DFT results

r2SCAN+rVV10 run on ScSn2TaO6 [R3m] finished: energy of formation = -2.58 eV per atom
DFT-HSE06 run on zinc telluride finished: calculated least direct gap = 2.15 eV, density = 5.51 g/cm³, energy above competing phases = -417 meV/atom [lab value: band gap 2.26 eV (bulk), density 5.636 g/cm³ (cubic, single crystal, 298 K)]
vdW-DF3-opt2 run on Bi2CuS3Cl [Cm] finished: density = 5.77 g/cm³, energy above competing phases = 41 meV/atom
DFT-r2SCAN run on EuSc2O4 [Cmcm] finished: density = 5.86 g/cm³, energy above competing phases = 24 meV/atom, cohesive energy = 6.71 eV/atom, states at Fermi level = 0.26 per eV per atom
r2SCAN+U run on cobalt metavanadate [P-1] finished: calculated least direct gap = 2.32 eV
DFT-PBE run on LaMgPd2 [Fm-3m] finished: energy of formation = -0.67 eV per atom
optB86b-vdW run on magnesium carbonate [R32] finished: volume = 9.8 Å³ per atom [lab value: MgCO3 (R-3c): volume 9.31 Å³/atom (297 K, diffraction)]
DFT-r2SCAN run on Rh5Ga2Si [Pbam] finished: net moment = 0.00 μB per atom